Calculated properties

We ran LAK on alpha-Ti3AlC2 and found that its DOS near E_F (about ±0.4 eV) is 0.289 states/eV per atom. When V2Al5 (P4/mbm) (+0.5% uniaxial strain along [100]) is calculated with GGA-PBEsol, the DOS near E_F (about ±0.4 eV) is 0.603 states/eV per atom, the total energy per atom referenced to zero strain is 0.278 meV/atom and the axial stress under uniaxial loading (tensile positive) is 1.089 GPa. We ran GGA-PBE on trigonal HfSiCSn (#156) (cell parameters taken from GeSiCSn) and found that its DOS near E_F (about ±0.4 eV) is 0.426 states/eV per atom. We ran GGA-PBEsol on rhombohedral ordered Sb2.5PAs2.5Al (#160) and found that its DOS near E_F (about ±0.4 eV) is 0.285 states/eV per atom. We ran LDA on trigonal Nb3ReS4Se4 (#156) (at 4 gigapascals) and found that its DOS near E_F (about ±0.4 eV) is 0.695 states/eV per atom, its spin polarisation of the electronic states near the Fermi level is 1.24 % and its maximum site-projected spin moment is 0.175 μB. When orthorhombic Ti8CN3 (#21) (+1.2% isotropic strain within the (001) plane) is calculated with LDA, the DOS near E_F (about ±0.4 eV) is 0.504 states/eV per atom, the total energy per atom referenced to zero strain is 3.341 meV/atom and the mean in-plane stress (negative in compression) is 3.652 GPa. We ran r²SCAN on tetragonal NiCu8Sn3 (#119) and found that its DOS near E_F (about ±0.4 eV) is 0.246 states/eV per atom. We ran GGA-PBEsol on selenospinel CuRh2Se4 and found that its DOS near E_F (about ±0.4 eV) is 0.440 states/eV per atom. When orthorhombic La2Ag3Ni3Al4 (#38) is calculated with GGA-PBE, the DOS near E_F (about ±0.4 eV) is 0.659 states/eV per atom. When rhombohedral Li2MnTa3O8 (#160) (+3% strain along [0001], no Poisson relaxation) is calculated with rSCAN, the DOS near E_F (about ±0.4 eV) is 0.280 states/eV per atom, the spin polarisation of the electronic states near the Fermi level is 8.21 % and the maximum site-projected spin moment is 4.344 μB. We ran WC on FeZn13 (C2/m) (+1.5% shear strain between [100] and [010]) and found that its DOS near E_F (about ±0.4 eV) is 0.297 states/eV per atom. As measured, unstrained HfMn6Sn6 (P6/mmm) has an ordered moment of 2.18 μB (powder, for Mn, 2 K, neutron diffraction). When hexagonal HfMn6Sn6 (#191) (+1.5% (0001) biaxial strain, out-of-plane dimension fixed) is calculated with GGA-PBE, the DOS near E_F (about ±0.4 eV) is 0.587 states/eV per atom, the spin polarisation of the electronic states near the Fermi level is -4.75 %, the maximum site-projected spin moment is 2.403 μB, the total energy per atom referenced to zero strain is 6.511 meV/atom and the mean in-plane stress (negative in compression) is 4.041 GPa. When rhombohedral HfNb6N7 (#166) is calculated with r²SCAN, the DOS near E_F (about ±0.4 eV) is 0.433 states/eV per atom. When Fe7CoNi6 (P4/mmm) (+2.4% uniaxial strain along [001]) is calculated with r²SCAN, the DOS near E_F (about ±0.4 eV) is 0.610 states/eV per atom, the spin polarisation of the electronic states near the Fermi level is -58.10 % and the maximum site-projected spin moment is 2.860 μB. We ran r²SCAN on TiVCo2Si2 (P21/m) and found that its DOS near E_F (about ±0.4 eV) is 0.703 states/eV per atom. We ran r²SCAN on orthorhombic Co2Ge (#62) and found that its DOS near E_F (about ±0.4 eV) is 0.735 states/eV per atom, its spin polarisation of the electronic states near the Fermi level is -44.40 % and its maximum site-projected spin moment is 1.198 μB. When orthorhombic Pt4Ni2CuAgAl8 (#44) (+3% isotropic strain within the (001) plane) is calculated with GGA-PBE, the DOS near E_F (about ±0.4 eV) is 0.303 states/eV per atom and the mean in-plane stress (negative in compression) is 3.631 GPa. We ran GGA-PBE on YZr2Ni3Al3 (Ima2) and found that its DOS near E_F (about ±0.4 eV) is 0.595 states/eV per atom and its relative energy vs. Amm2 ordering is -12.64 meV/atom. We ran rev-vdW-DF2 on hexagonal Ta4C3Si (#194) and found that its DOS near E_F (about ±0.4 eV) is 0.370 states/eV per atom. When Ba3Mn2Se8 (R-3m) is calculated with r²SCAN, the DOS near E_F (about ±0.4 eV) is 0.356 states/eV per atom, the spin polarisation of the electronic states near the Fermi level is 80.66 % and the maximum site-projected spin moment is 2.259 μB. We ran MS2 on cubic La3Pt3As4 (#220) and found that its DOS near E_F (about ±0.4 eV) is 0.774 states/eV per atom. We ran WC on PdAu4Cu3Sn4 (C2/m) (-0.8% uniaxial strain along [010]) and found that its DOS near E_F (about ±0.4 eV) is 0.352 states/eV per atom. We ran GGA-PBE on tetragonal SiZrTa2O8 (#115) and found that its DOS near E_F (about ±0.4 eV) is 0.387 states/eV per atom. When trigonal PbGeCSi (#156) (at 3 gigapascals) is calculated with rev-vdW-DF2, the DOS near E_F (about ±0.4 eV) is 0.208 states/eV per atom.